Simulation summary

r2SCAN+D3(BJ) gives romarchite (tin monoxide) (under biaxial strain of +2% in the (001) plane) an average volume per atom of 17.7 Å^3/atom. In the lab, unstrained SnO (P4/nmm) shows a volume of 17.48 Å³/atom (diffraction).

PBEsol predicts that rutile VO2 in P42/mnm (-1.2% uniaxial strain along [001]) has a computed E_gap of 0.00 eV. When unstrained VO2 (monoclinic, P21/c) is measured, the band gap is 0.7 eV (low-temperature semiconducting phase).

PBE predicts that TiNbGe2 in Amm2 has a formation enthalpy of -0.32 eV atom⁻¹.

PBE+D3(BJ) gives Ga4Te2SeS in P3m1 (remark: doubtful: the gap is so narrow that the bands may be inverted) an effective mass of electrons of 0.11 m₀.

PBE+D3(BJ) gives WMo3S8 in Pmm2 (-2.4% biaxial strain in the (010) plane) an average volume per atom of 16.6 Å^3/atom.

PET-OMat-S (machine-learned potential) gives CoAgAl2 in P4/mmm (under biaxial strain of -2% in the (001) plane) a strain energy per atom of 5.244 meV atom⁻¹ and an average in-plane stress (tensile positive) of -2.730 GPa.

r2SCAN predicts that cubic perovskite barium titanate (+5.4% [001]/[110] shear strain) has an effective mass of electrons of 0.63 m₀. Experiment gives unstrained BaTiO3 (P4mm) an electron mass of 6.5 m_e.

LDA gives potassium nitrate-IV (under biaxial strain of +2% in the (001) plane) an average volume per atom of 14.1 Å^3/atom. In the lab, unstrained KNO3 (Pnma) shows a volume of 15.96 Å³/atom (298 K, diffraction).

PET-OMat-S (machine-learned potential) gives Co3NiSiGe in Pm (under biaxial strain of +4.5% in the (010) plane) an average volume per atom of 11.7 Å^3/atom.

SevenNet-0 (machine-learned potential) gives TaAl3 in Pm-3m a formation enthalpy of -0.36 eV atom⁻¹. In the lab, TaAl3 (I4/mmm) shows a formation enthalpy of -26.1 kcal/mol (298 K).

PBE+D3 gives AlBN2 in P-6m2 (at 1.5 GPa) an average volume per atom of 11.8 Å^3/atom.

PET-OMat-S+D3(BJ) (machine-learned potential) gives InGaPAs in P3m1 (under biaxial strain of +1% in the (11-20) plane) an average volume per atom of 24.6 Å^3/atom.

SCAN predicts that Pt in Fm-3m (at 6 GPa) has an average volume per atom of 14.6 Å^3/atom. Experimentally, Pt (Fm-3m) at ambient pressure has a volume of 15.08 Å³/atom (diffraction).

PBE gives ZrTi3Si3Ge in Pm (remark: doubtful: it includes the strain energy of another functional's geometry) a formation enthalpy of -0.74 eV atom⁻¹.

RPBE predicts that MgZnSnGeO6 in R3 (at 6 GPa) has a computed E_gap of 2.75 eV.

PBEsol predicts that Sc3BSn in Pm-3m ([111] axis strained uniaxially by +2%) has a lowest optical phonon frequency at Γ (imaginary shown as negative) of 117.3 cm^-1.